Simulation summary

[LAK] InBAsSb in Pmm2: density of states N(E) averaged over approximately E_F ± 0.2 eV = 0.387 states/eV per atom, average Fermi velocity = 6.987 10⁵ m/s
[PBEsol+D3(BJ)] CdHg₃SeTe₃ in P4/mmm: density of states N(E) averaged over approximately E_F ± 0.2 eV = 0.505 states/eV per atom
[DFT-PBEsol] ZrHfO4 in I-4m2, +3% biaxial strain in the (001) plane: strain-induced change in total energy = 21.37 meV/atom, direction-averaged in-plane stress σ_ip (positive for tension) = 8.279 GPa, hole effective mass (harmonic mean over directions) = 1.803 m₀
[DFT-PBE] EuAl₂Si₂ in P-3m1: largest single-site spin moment (m_max) = 6.662 Bohr magnetons
[DFT-PBE] Hf₃P₂Se₂S in Amm2, at 3 GPa: maximum distance from Se to its first-shell neighbors = 2.610 angstrom, volumetric change = -3.057 %
[PET-OMat-S (machine-learned potential)] MgCd₃Te₄ in Cm, under biaxial strain of -1.2% in the (010) plane: strain-induced change in total energy = 1.696 meV/atom, direction-averaged in-plane stress σ_ip (positive for tension) = -0.636 GPa
[LAK] MgSnN₂ in P3m1: calculated smallest valence-to-conduction band gap at the same k-point = 0.262 eV; vs experimental value: MgSnN2 (alloy, Fm-3m): band gap 2.3 eV
[RPBE] B1 ZrC, [001] axis strained uniaxially by +1.5%: density of states N(E) averaged over approximately E_F ± 0.2 eV = 0.154 states/eV per atom, average Fermi velocity = 5.548 10⁵ m/s, strain-induced change in total energy = 3.502 meV/atom, uniaxial stress σ (positive in tension) = 5.702 GPa
[PBEsol+D3] zinc blende KCl: formation enthalpy = -1.9 eV atom⁻¹; vs experimental value: KCl (sylvite, Fm-3m): formation enthalpy -435.9 kJ/mol (298 K)
[DFT-PBEsol] La₂PbSnS₆ in P2₁/c, ε = -3.6% along [100], all other strain components zero: density of states N(E) averaged over approximately E_F ± 0.4 eV = 0.225 states/eV per atom, strain-induced change in total energy = 8.448 meV/atom, uniaxial stress σ (positive in tension) = -3.046 GPa
[PBE+U] SrPbHf₂O₆ in P4/mmm: calculated smallest valence-to-conduction band gap at the same k-point = 3.125 eV
[DFT (r2SCAN)] Ti₂TaVSe₈ in Cmm2: net magnetization = 0.2 Bohr magnetons per atom
[EAM (force field)] W in Im-3m, -4.5% biaxial strain in the (001) plane: volume = 15 Å³/atom; vs experimental value: unstrained W (Im-3m): volume 15.85 Å³/atom (298 K, diffraction)
[MACE-MPA-0+D3(BJ) (machine-learned potential)] MgSiO₃ in R32: formation enthalpy = -2.9 eV atom⁻¹; vs experimental value: MgSiO3 (Pbca): formation enthalpy -1546 kJ/mol (298.15 K, critical evaluation of calorimetric and phase-equilibrium data)
[GFN1-xTB (tight binding)] SnSi₅C₆ in P3m1, under biaxial strain of -2.4% in the (0001) plane: hole effective mass (harmonic mean over directions) = 1.185 m₀, strain-induced change in total energy = 21.64 meV/atom, direction-averaged in-plane stress σ_ip (positive for tension) = -12.91 GPa
[DFT-PBEsol] Cu₂GaAlO₄ in P-3m1, ε = +2% along [0001], all other strain components zero (remark: doubtful): hole effective mass (harmonic mean over directions) = 4.308 m₀
[DFT-PBEsol] LiGe₂N₃ in Cmc2₁, cell parameters taken from LiSi₂N₃: calculated smallest valence-to-conduction band gap at the same k-point = 3.485 eV; vs experimental value: unstrained LiGe2N3 (Cmc21): band gap 4.16 eV
[DFT-PBEsol] Sr₂BiNbO₆ in I4/m, at 5 GPa: volume = 14 Å³/atom
[DFT-PBEsol] Si in P6₃/mmc (remark: without LO-TO splitting): top zone-centre optical mode = 268 cm⁻¹; vs experimental value: Si (diamond cubic, Fd-3m): highest zone-centre phonon 520 cm⁻¹ (single crystal, micro-Raman)
[DFT-PBEsol] Nb₂Mo₄IrPt in Pm, ε = +1.6% along [010], all other strain components zero: calculated VBM–CBM gap = 0.0 eV
[MACE-MPA-0+D3(BJ) (machine-learned potential)] LuBiAl₂O₆ in P4/mmm, at 2.5 GPa (remark: without LO-TO splitting): top zone-centre optical mode = 805 cm⁻¹
[MACE-MPA-0 (machine-learned potential)] Ti₃Co₂Ni₂Si₅ in Pmm2, under biaxial strain of +2% in the (001) plane: strain-induced change in total energy = 6.315 meV/atom, direction-averaged in-plane stress σ_ip (positive for tension) = 3.650 GPa
[DFT-PBEsol] SnGe₂Te₃ in P-3m1: volume = 27 Å³/atom
[DFT-PBE] GaHg in P2₁3: mass density = 9.651 g/cc, mean NN distance = 2.975 angstrom, unit-cell edge length a = 5.709 angstrom, avg. NN distance at the Ga site (7 neighbors) = 3.052 angstrom
[PET-OMAD-S (machine-learned potential)] cubic LaAlO₃, [110] axis strained uniaxially by +2% (remark: without LO-TO splitting): top zone-centre optical mode = 668 cm⁻¹
[DFT (LDA)] matlockite (PbFCl): volume = 19 Å³/atom; vs experimental value: volume 20.40 Å³/atom (diffraction)
[TPSS] Pb₂ZrNbO₆ in P4/mmm, ε = +3% along [001], all other strain components zero: density of states N(E) averaged over approximately E_F ± 0.2 eV = 0.352 states/eV per atom, strain-induced change in total energy = 10.95 meV/atom, uniaxial stress σ (positive in tension) = 8.244 GPa
[DFT-PBE] ScYAlN₃ in P3m1: volume = 15 Å³/atom
[hybrid DFT (HSE06)] CdI2, sheet, -0.8% biaxial strain in its plane: VBM depth below vacuum = 6.9 eV
[DFT-PBE] ScSbSe₂Te, freestanding sheet, in-plane ε_xx = ε_yy = +2% (remark: doubtful): CBM depth below vacuum = 5.1 eV
[revTPSS] Ti8Si5Ge3 in Cm, at 2 GPa: density of states N(E) averaged over approximately E_F ± 0.4 eV = 0.545 states/eV per atom
[MACE-MPA-0 (machine-learned potential)] CoCuSi₂ in Pmc2₁ (remark: without LO-TO splitting): top zone-centre optical mode = 343 cm⁻¹